Simulation summary

Formula & Space group & Case & Theory & Remark & Result & experiment \\
\hline
HfSnGeSiO$_8$ & I-4, #82 & 1 + 1 superlattice & GGA-PBEsol & doubtful & directional harmonic mean hole mass ⟨1/m$_h$*⟩⁻¹ 1.289 m_e & - \\
MoSe$_2$ & - & sheet, two layers, parallel, Se over Se & r²SCAN+rVV10 & - & ionisation energy 5.51 eV & - \\
InGaPAs & Pm, #6 & 2 + 2 superlattice & CHGNet 0.3.0+D3(BJ) (machine-learned potential) & - & average volume per atom 23.8 A^3/atom & - \\
GeSe$_2$ & - & sheet, two layers, turned 180°, Se over Se & GGA-PBE & - & density of states within about 0.2 eV of the Fermi energy 0.302 states/eV per atom & - \\
Cd$_2$MgZnO$_4$ & P-4m2, #115 & 2 + 2 superlattice & BLYP & doubtful: it includes the strain energy of another functional's geometry & ΔH$_f$ -1.62 eV per atom & - \\
WSe$_2$ & - & sheet, two layers, turned 180°, Se over a hollow & PW91 & - & calculated E$_g$ (direct) 1.619 eV & - \\
VSe$_2$ & P-3m1, #164 & - & PBE+D3(BJ) & not the ground state & average volume per atom 18.8 A^3/atom & - \\
antiperovskite ZnCNi$_3$ & - & - & r2SCAN meta-GGA & - & calculated E$_g$ 0.00 eV & - \\
Na$_2$O & Pn-3m, #224 & - & r2SCAN meta-GGA & - & average volume per atom 20.7 A^3/atom & Na2O (Fm-3m): volume = 14.25 Å³/atom (diffraction) \\
GeSb2Te4 & - & sheet, two layers, turned 180°, Te over Te & DFT-LDA & doubtful & ionisation energy 4.24 eV & - \\
CuAu-ordered Ga2PAs & P-4m2 & - & r²SCAN+rVV10 & - & average volume per atom 21.3 A^3/atom & - \\
AlGaAs$_2$ & P3m1, #156 & 1 + 1 superlattice & GGA-PBEsol & - & bulk modulus 72 GPa & - \\
Ti$_2$TaNbSi$_2$Ge$_2$ & Pmm2, #25 & 1 + 1 superlattice & GGA-PBE & - & ΔH$_f$ -0.34 eV per atom & - \\
Zn3SSe2 & I-4m2 & - & r2SCAN meta-GGA & - & calculated E$_g$ 2.07 eV & - \\
PtO2 & - & sheet, two layers, turned 180°, O over O & DFT-LDA & - & bilayer binding energy 0.052 J/m2 & - \\
InGaSe$_2$ & - & sheet, two layers, parallel, Se over Se & DFT-LDA & doubtful & E$_{vac}$ − E$_{CBM}$ 4.77 eV & - \\